First-principles data

Calculations on Pt2Ni2SiGe3 (No. 6) with PET-OMat-S (machine-learned potential) yield a Voigt–Reuss–Hill shear modulus of 50.82 GPa, a polycrystalline Young's modulus (Hill) of 135.7 GPa, a ν_VRH of 0.335, a polycrystalline longitudinal sound velocity of 4.433 km s⁻¹, a polycrystalline transverse sound velocity of 2.206 km s⁻¹ and a Debye temperature from elastic wave velocities of 299.0 K.

With vdW-DF-cx, we obtain for CuGeO2 (No. 8) (remark: doubtful) a ΔHf of -0.91 eV/atom.

Calculations on MgZnO2 (No. 166) with vdW-DF-cx yield a theoretical smallest direct gap of 2.916 eV. As measured, MgZnO2 (alloy, P63mc) has a band gap of 4.5 eV (film).

Calculations on FeSn2 (No. 69) (uniaxially strained by +2% along [001]) with PBEsol yield a length of lattice vector a of 5.230 Å, a unit cell dimension b of 9.069 Å, a unit-cell parameter c of 9.296 Å, a crystal density of 8.836 g/cm^3, an average distance from each atom to its closest neighbor of 2.713 Å and a shortest Fe nearest-neighbour distance of 2.615 Å.

With PBE+U, we obtain for LiTi2Mn6O13 (No. 148) a ΔHf of -2.36 eV/atom.

Calculations on PbSi7C4 (No. 156) with rev-vdW-DF2 yield a V/N of 14.3 Å3/atom.

Calculations on InGaAlP3 (No. 156) with LDA yield a me* of 0.11 mₑ.

Calculations on Ca2TiSnO6 (No. 123) with MACE-MPA-0 (machine-learned potential) yield an incompressibility of 169 GPa.

With MACE-MPA-0 (machine-learned potential), we obtain for Zr2V3Mn (No. 166) a ΔHf of -0.09 eV/atom.

Calculations on a free-standing 2D crystal of HfO2 (in the unit cell of PtO2) with HSE06@PBE yield a conduction band minimum below the vacuum level of 2.75 eV.

Calculations on a sheet of SnSe2 (on the lattice of WSe2) with PBE yield a vacuum work function of 4.21 eV.

With mBJ, we obtain for Sr2ZrHfO6 (No. 87) a theoretical bandgap of 5.07 eV.